Computed values

At the r2SCAN with independent particles and HSE06's gap, at long wavelengths level, Li12B2P3O4(PO4)3 (space group P21) shows a long-wavelength birefringence in the independent-particle approximation of 0.216 and a zero-frequency IPA refractive index n(0) of 1.84.

At the r2SCAN+U with independent particles and r2SCAN+U's gap, at long wavelengths level, barium cuprate (space group P3_121, trigonal) shows a long-wavelength birefringence in the independent-particle approximation of 0.194 and a zero-frequency IPA refractive index n(0) of 2.49.

At the an independent-particle absorption spectrum (r2SCAN, shifted to HSE06's gap) level, BaY2ZrTe6 (space group P-31m, trigonal) shows a long-wavelength birefringence in the independent-particle approximation of 0.267, a spread in the absorption edge across light polarizations of 0.46 eV, a zero-frequency IPA refractive index n(0) of 2.69, an ion-clamped dielectric constant within the independent-particle approximation (IPA) of 7.22, a photovoltaic efficiency limit for an absorber thickness of 100 nm of 16.0 % and a theoretical absorption onset offset E_onset − E_g of 0.40 eV.

At the r2SCAN+U with independent particles and r2SCAN+U's gap, at long wavelengths level, FeMoO3 (space group R3c, rhombohedral) shows a long-wavelength birefringence in the independent-particle approximation of 0.012 and a zero-frequency IPA refractive index n(0) of 2.58.

According to r2SCAN with independent particles and HSE06's gap, at long wavelengths, W2TeSe3 (space group P-6m2, hexagonal) has a long-wavelength birefringence in the independent-particle approximation of 0.681 and a zero-frequency IPA refractive index n(0) of 3.38.

According to r2SCAN with independent particles and HSE06's gap, at long wavelengths, Hg2TaNbO6 (space group P3, trigonal) has a long-wavelength birefringence in the independent-particle approximation of 0.184 and a zero-frequency IPA refractive index n(0) of 2.12.

At the r2SCAN with independent particles and G0W0's gap, at long wavelengths level, Mg6NbO8 (space group Cmmm, orthorhombic) shows a long-wavelength birefringence in the independent-particle approximation of 0.229 and a zero-frequency IPA refractive index n(0) of 1.85.

According to r2SCAN+U with independent particles and r2SCAN+U's gap, at long wavelengths, La3TiO6 (space group Cmc2_1, orthorhombic) has a long-wavelength birefringence in the independent-particle approximation of 0.075 and a zero-frequency IPA refractive index n(0) of 2.16.

According to r2SCAN with independent particles and G0W0's gap, at long wavelengths, AlMoO4 (space group C2/m) has a long-wavelength birefringence in the independent-particle approximation of 0.469 and a zero-frequency IPA refractive index n(0) of 2.43.

According to r2SCAN with independent particles and G0W0's gap, at long wavelengths, Hf3O3N2 (space group R-3m, rhombohedral) has a long-wavelength birefringence in the independent-particle approximation of 0.073 and a zero-frequency IPA refractive index n(0) of 2.41.

According to r2SCAN+rVV10 with independent particles and HSE06's gap, at long wavelengths, Ba16GeO17 (space group P2_1/m, monoclinic) has a long-wavelength birefringence in the independent-particle approximation of 0.102 and a zero-frequency IPA refractive index n(0) of 1.99.

At the r2SCAN+U with independent particles and r2SCAN+U's gap, at long wavelengths level, orthorhombic SrCuO2 shows a long-wavelength birefringence in the independent-particle approximation of 0.777 and a zero-frequency IPA refractive index n(0) of 2.29.

According to r2SCAN+rVV10 with independent particles and HSE06's gap, at long wavelengths, Li2Sr5Ca10Si4S18 (space group P3m1, trigonal) has a long-wavelength birefringence in the independent-particle approximation of 0.034 and a zero-frequency IPA refractive index n(0) of 2.25.

At the r2SCAN with independent particles and HSE06's gap, at long wavelengths level, Li2In4Se4S (space group P-3m1, trigonal) shows a long-wavelength birefringence in the independent-particle approximation of 0.208 and a zero-frequency IPA refractive index n(0) of 2.64.

At the r2SCAN+rVV10 with independent particles and HSE06's gap, at long wavelengths level, indium monosulfide (space group R3m, rhombohedral) shows a long-wavelength birefringence in the independent-particle approximation of 0.131 and a zero-frequency IPA refractive index n(0) of 2.57.

At the r2SCAN+rVV10 with independent particles and HSE06's gap, at long wavelengths level, Rb2Te2 (space group Pbam, orthorhombic) shows a long-wavelength birefringence in the independent-particle approximation of 0.571 and a zero-frequency IPA refractive index n(0) of 2.32.

At the r2SCAN with independent particles and HSE06's gap, at long wavelengths level, Tl4MgNb2O8 (space group P-31m, trigonal) shows a long-wavelength birefringence in the independent-particle approximation of 0.006 and a zero-frequency IPA refractive index n(0) of 2.08.

According to r2SCAN+U with independent particles and r2SCAN+U's gap, at long wavelengths, DyCuO3 (space group Pnma, orthorhombic) has a long-wavelength birefringence in the independent-particle approximation of 0.226 and a zero-frequency IPA refractive index n(0) of 3.34.

At the r2SCAN+rVV10 with independent particles and HSE06's gap, at long wavelengths level, Cs6Cd6Te11 (space group P1, triclinic) (gap: HSE06, wavelength: 589, thickness: 500) shows a long-wavelength birefringence in the independent-particle approximation of 0.247.

According to r2SCAN with independent particles and HSE06's gap, at long wavelengths, Cd2TaNbO6 (space group P3, trigonal) has a long-wavelength birefringence in the independent-particle approximation of 0.062 and a zero-frequency IPA refractive index n(0) of 2.09.

According to r2SCAN with independent particles and G0W0's gap, at long wavelengths, LiLuMg18Se16S4 (space group P4/mmm, tetragonal) has a long-wavelength birefringence in the independent-particle approximation of 0.000 and a zero-frequency IPA refractive index n(0) of 2.28.

According to r2SCAN with independent particles and HSE06's gap, at long wavelengths, GaAsHI (space group P3m1, trigonal) has a long-wavelength birefringence in the independent-particle approximation of 0.186 and a zero-frequency IPA refractive index n(0) of 2.51.

At the r2SCAN+rVV10 with independent particles and HSE06's gap, at long wavelengths level, Ga5As5H5IBr4 (space group Cm, monoclinic) shows a long-wavelength birefringence in the independent-particle approximation of 0.250 and a zero-frequency IPA refractive index n(0) of 2.39.

At the r2SCAN+rVV10 with independent particles and HSE06's gap, at long wavelengths level, GaPHI (space group P3m1, trigonal) shows a long-wavelength birefringence in the independent-particle approximation of 0.029 and a zero-frequency IPA refractive index n(0) of 2.41.

At the r2SCAN+rVV10 with independent particles and HSE06's gap, at long wavelengths level, InMoTe2Br (space group Pca2_1, orthorhombic) shows a long-wavelength birefringence in the independent-particle approximation of 0.395 and a zero-frequency IPA refractive index n(0) of 3.32.

According to r2SCAN with independent particles and HSE06's gap, at long wavelengths, boron phosphide (space group P6_3/mmc, hexagonal) has a long-wavelength birefringence in the independent-particle approximation of 1.588 and a zero-frequency IPA refractive index n(0) of 3.35. As measured, BP (F-43m) has a refractive index of 2.98 (single crystal, Brewster angle at 778 nm).

At the r2SCAN+rVV10 with independent particles and HSE06's gap, at long wavelengths level, Zn9Ga4Te11 (space group Pm, monoclinic) shows a long-wavelength birefringence in the independent-particle approximation of 0.066 and a zero-frequency IPA refractive index n(0) of 3.00.

At the r2SCAN+U with independent particles and r2SCAN+U's gap, at long wavelengths level, cupric oxide (space group Pbcm, orthorhombic) shows a long-wavelength birefringence in the independent-particle approximation of 0.596 and a zero-frequency IPA refractive index n(0) of 2.70. When CuO (C2/c) is measured, the refractive index is 2.54 (long-wavelength limit, n infinity). When CuO (tenorite, C2/c) is measured, the size of the birefringence is 0.54 (single crystal).

At the r2SCAN+rVV10 with independent particles and HSE06's gap, at long wavelengths level, Li2Ca11Si4S14 (space group P-3m1, trigonal) shows a long-wavelength birefringence in the independent-particle approximation of 0.024 and a zero-frequency IPA refractive index n(0) of 2.30.

At the r2SCAN with independent particles and HSE06's gap, at long wavelengths level, Ga8Ge2As8H9Cl8F (space group P3m1, trigonal) shows a long-wavelength birefringence in the independent-particle approximation of 0.459 and a zero-frequency IPA refractive index n(0) of 2.33.

At the r2SCAN with independent particles and HSE06's gap, at long wavelengths level, YSiHBrF3 (space group Pm, monoclinic) shows a long-wavelength birefringence in the independent-particle approximation of 0.228 and a zero-frequency IPA refractive index n(0) of 1.75.

According to r2SCAN with independent particles and HSE06's gap, at long wavelengths, Cu4Ge2HI4Br (space group P3m1, trigonal) has a long-wavelength birefringence in the independent-particle approximation of 0.116 and a zero-frequency IPA refractive index n(0) of 2.45.